crystal, space group, system, experiment, method, result
LiZrRhGe, "F-43m, #216", -, -, r2SCAN, elastic modulus C44 96.93 GPa; Hill-averaged Poisson ratio 0.297; longitudinal wave velocity of the polycrystalline aggregate 5.621 km s⁻¹; S-wave velocity of the polycrystalline material 3.020 km s⁻¹; Debye temperature from elastic constants 406.0 K
BaAgAl3, "I4mm, #107", -, -, PET-OMat-S (machine-learned potential), elastic modulus C44 38.70 GPa; Hill-averaged Poisson ratio 0.266; longitudinal wave velocity of the polycrystalline aggregate 4.362 km s⁻¹; S-wave velocity of the polycrystalline material 2.462 km s⁻¹; Debye temperature from elastic constants 283.3 K
NaLaIn2Cl6, "R3, #146", -, -, MACE-MPA-0 (machine-learned potential), elastic modulus C44 5.20 GPa; Hill-averaged Poisson ratio 0.382; longitudinal wave velocity of the polycrystalline aggregate 2.524 km s⁻¹; S-wave velocity of the polycrystalline material 1.104 km s⁻¹; Debye temperature from elastic constants 115.6 K
TiZr2Cu, "P4mm, #99", -, -, PET-MAD-S 1.6 (machine-learned potential), elastic modulus C44 59.13 GPa; Hill-averaged Poisson ratio 0.338; longitudinal wave velocity of the polycrystalline aggregate 4.686 km s⁻¹; S-wave velocity of the polycrystalline material 2.317 km s⁻¹; Debye temperature from elastic constants 291.5 K
HfTi2Mo2N5, "R3m, #160", -, -, SevenNet-l3i5 (machine-learned potential), elastic modulus C44 26.21 GPa; Hill-averaged Poisson ratio 0.434; longitudinal wave velocity of the polycrystalline aggregate 6.263 km s⁻¹; S-wave velocity of the polycrystalline material 2.133 km s⁻¹; Debye temperature from elastic constants 330.6 K
Hf3Si5C8, P3m1, -, -, PET-OMAD-S (machine-learned potential), elastic modulus C44 18.15 GPa; Hill-averaged Poisson ratio 0.358
SrB2S4, "R-3, #148", -, -, PET-MAD-S 1.6 (machine-learned potential), elastic modulus C44 4.22 GPa; Hill-averaged Poisson ratio 0.339
Fe2CoNi9, "P4/mmm, #123", -, -, MACE-MPA-0 (machine-learned potential), elastic modulus C44 136.1 GPa; Hill-averaged Poisson ratio 0.290; longitudinal wave velocity of the polycrystalline aggregate 6.364 km s⁻¹; S-wave velocity of the polycrystalline material 3.463 km s⁻¹; Debye temperature from elastic constants 515.6 K
GdCuAl4Ge2, "R-3m, #166", -, -, PET-OMat-S (machine-learned potential), elastic modulus C44 42.91 GPa; Hill-averaged Poisson ratio 0.248; longitudinal wave velocity of the polycrystalline aggregate 5.028 km s⁻¹; S-wave velocity of the polycrystalline material 2.912 km s⁻¹; Debye temperature from elastic constants 358.8 K
Bi6O8S, R-3, -, -, SevenNet-l3i5 (machine-learned potential), elastic modulus C44 11.53 GPa; Hill-averaged Poisson ratio 0.016; longitudinal wave velocity of the polycrystalline aggregate 2.124 km s⁻¹; S-wave velocity of the polycrystalline material 1.490 km s⁻¹; Debye temperature from elastic constants 180.9 K
TlInF6, "R-3, #148", lattice parameters set to BiInF6 values, -, PET-MAD-S 1.6 (machine-learned potential), elastic modulus C44 30.59 GPa; Hill-averaged Poisson ratio 0.070; longitudinal wave velocity of the polycrystalline aggregate 2.792 km s⁻¹; S-wave velocity of the polycrystalline material 1.899 km s⁻¹; Debye temperature from elastic constants 243.1 K
Mn2Ru4SiGe, "P4/mmm, #123", lattice parameters set to Mn2Co4SiGe values, -, SevenNet-0 (machine-learned potential), elastic modulus C44 113.3 GPa; Hill-averaged Poisson ratio 0.413; longitudinal wave velocity of the polycrystalline aggregate 7.059 km s⁻¹; S-wave velocity of the polycrystalline material 2.717 km s⁻¹; Debye temperature from elastic constants 407.1 K
ScMnGe, "P4/nmm, #129", -, -, SevenNet-l3i5 (machine-learned potential), elastic modulus C44 30.74 GPa; Hill-averaged Poisson ratio 0.344; longitudinal wave velocity of the polycrystalline aggregate 4.905 km s⁻¹; S-wave velocity of the polycrystalline material 2.390 km s⁻¹; Debye temperature from elastic constants 311.3 K
Ti2CrRh, "P4/mmm, #123", -, -, PET-OMat-S (machine-learned potential), elastic modulus C44 61.24 GPa; Hill-averaged Poisson ratio 0.322; longitudinal wave velocity of the polycrystalline aggregate 5.922 km s⁻¹; S-wave velocity of the polycrystalline material 3.037 km s⁻¹; Debye temperature from elastic constants 416.8 K
Hg3MgTe4, "R3m, #160", -, -, GAM, elastic modulus C44 10.08 GPa; Hill-averaged Poisson ratio 0.311; longitudinal wave velocity of the polycrystalline aggregate 2.642 km s⁻¹; S-wave velocity of the polycrystalline material 1.383 km s⁻¹; Debye temperature from elastic constants 136.4 K
MgCdRh8Zn4Si2, "I4/mmm, #139", -, -, SevenNet-l3i5 (machine-learned potential), elastic modulus C44 76.44 GPa; Hill-averaged Poisson ratio 0.355; longitudinal wave velocity of the polycrystalline aggregate 5.067 km s⁻¹; S-wave velocity of the polycrystalline material 2.402 km s⁻¹; Debye temperature from elastic constants 333.1 K
Cr4Fe, "I4/m, #87", -, -, MACE-MPA-0 (machine-learned potential), elastic modulus C44 103.1 GPa; Hill-averaged Poisson ratio 0.255; longitudinal wave velocity of the polycrystalline aggregate 6.690 km s⁻¹; S-wave velocity of the polycrystalline material 3.837 km s⁻¹; Debye temperature from elastic constants 559.0 K
CuPo, "F-43m, #216", -, -, optB88-vdW, elastic modulus C44 6.87 GPa; Hill-averaged Poisson ratio 0.459; longitudinal wave velocity of the polycrystalline aggregate 2.572 km s⁻¹; S-wave velocity of the polycrystalline material 0.706 km s⁻¹; Debye temperature from elastic constants 77.56 K
Ba2GaAgO4, "P4/mmm, #123", -, -, SevenNet-0 (machine-learned potential), elastic modulus C44 16.31 GPa; Hill-averaged Poisson ratio 0.322; longitudinal wave velocity of the polycrystalline aggregate 4.179 km s⁻¹; S-wave velocity of the polycrystalline material 2.143 km s⁻¹; Debye temperature from elastic constants 276.4 K
Hf4CrC2Te, P-6m2, -, -, PET-OMat-S (machine-learned potential), elastic modulus C44 70.85 GPa; Hill-averaged Poisson ratio 0.264; longitudinal wave velocity of the polycrystalline aggregate 4.410 km s⁻¹; S-wave velocity of the polycrystalline material 2.499 km s⁻¹; Debye temperature from elastic constants 323.0 K
Ta7Si, "I4/mmm, #139", -, -, MACE-MPA-0 (machine-learned potential), elastic modulus C44 57.55 GPa; Hill-averaged Poisson ratio 0.412; longitudinal wave velocity of the polycrystalline aggregate 4.076 km s⁻¹; S-wave velocity of the polycrystalline material 1.576 km s⁻¹; Debye temperature from elastic constants 205.5 K
NaAlSiS4, I-4, -, -, PET-OMAD-S (machine-learned potential), elastic modulus C44 11.71 GPa; Hill-averaged Poisson ratio 0.336; longitudinal wave velocity of the polycrystalline aggregate 4.459 km s⁻¹; S-wave velocity of the polycrystalline material 2.217 km s⁻¹; Debye temperature from elastic constants 259.4 K
LiGaSnSe4, I-4, -, -, MACE-MPA-0 (machine-learned potential), elastic modulus C44 21.32 GPa; Hill-averaged Poisson ratio 0.238; longitudinal wave velocity of the polycrystalline aggregate 2.982 km s⁻¹; S-wave velocity of the polycrystalline material 1.749 km s⁻¹; Debye temperature from elastic constants 191.5 K
ScSbSeTe2, "R3m, #160", -, -, PET-OMat-S+D3(BJ) (machine-learned potential), elastic modulus C44 28.11 GPa; Hill-averaged Poisson ratio 0.273
Ba2AuO2F, R-3m, -, -, SevenNet-0 (machine-learned potential), elastic modulus C44 8.31 GPa; Hill-averaged Poisson ratio 0.418; longitudinal wave velocity of the polycrystalline aggregate 3.075 km s⁻¹; S-wave velocity of the polycrystalline material 1.156 km s⁻¹; Debye temperature from elastic constants 135.8 K
Os4Rh5, "I4/mmm, #139", -, -, PET-OMat-S (machine-learned potential), elastic modulus C44 218.5 GPa; Hill-averaged Poisson ratio 0.253; longitudinal wave velocity of the polycrystalline aggregate 5.599 km s⁻¹; S-wave velocity of the polycrystalline material 3.218 km s⁻¹; Debye temperature from elastic constants 439.4 K
TiIrGe, "P-6m2, #187", -, "TiIrGe (Pnma): Debye temperature 399 K (polycrystal, calorimetric, T^3 term of low-temperature specific heat)", PET-OMat-S (machine-learned potential), elastic modulus C44 48.46 GPa; Hill-averaged Poisson ratio 0.339; longitudinal wave velocity of the polycrystalline aggregate 4.893 km s⁻¹; S-wave velocity of the polycrystalline material 2.417 km s⁻¹; Debye temperature from elastic constants 325.5 K
MnFe6Ni7, "P4/mmm, #123", -, -, MEAM (force field), elastic modulus C44 78.98 GPa; Hill-averaged Poisson ratio 0.326; longitudinal wave velocity of the polycrystalline aggregate 5.721 km s⁻¹; S-wave velocity of the polycrystalline material 2.908 km s⁻¹; Debye temperature from elastic constants 429.4 K
CdZn5S5Se, P3m1, -, -, PET-OMAD-S (machine-learned potential), elastic modulus C44 24.09 GPa; Hill-averaged Poisson ratio 0.319; longitudinal wave velocity of the polycrystalline aggregate 4.879 km s⁻¹; S-wave velocity of the polycrystalline material 2.517 km s⁻¹; Debye temperature from elastic constants 305.9 K
Mo4CrSi3, "I4/mcm, #140", -, -, MACE-MPA-0 (machine-learned potential), elastic modulus C44 90.93 GPa; Hill-averaged Poisson ratio 0.322; longitudinal wave velocity of the polycrystalline aggregate 7.170 km s⁻¹; S-wave velocity of the polycrystalline material 3.675 km s⁻¹; Debye temperature from elastic constants 512.5 K
Sc4TiNi5, "P4/mmm, #123", -, -, MACE-MPA-0 (machine-learned potential), elastic modulus C44 40.98 GPa; Hill-averaged Poisson ratio 0.331; longitudinal wave velocity of the polycrystalline aggregate 5.499 km s⁻¹; S-wave velocity of the polycrystalline material 2.766 km s⁻¹; Debye temperature from elastic constants 370.0 K
Co4Al3Ni3, "P3m1, #156", -, -, PET-OMat-S (machine-learned potential), elastic modulus C44 60.55 GPa; Hill-averaged Poisson ratio 0.316; longitudinal wave velocity of the polycrystalline aggregate 5.872 km s⁻¹; S-wave velocity of the polycrystalline material 3.048 km s⁻¹; Debye temperature from elastic constants 445.2 K